Computed values

MgGeN2 (R3m), (10-10) in-plane biaxial strain of +1%; HSE06; calculated smallest direct gap 1.362 eV [experimental value: MgGeN2 (Pna21): band gap = 4.28 eV (film, optical transmittance)]
GaNbO4 (I-4m2); DD-r²SCANH; calculated smallest direct gap 4.077 eV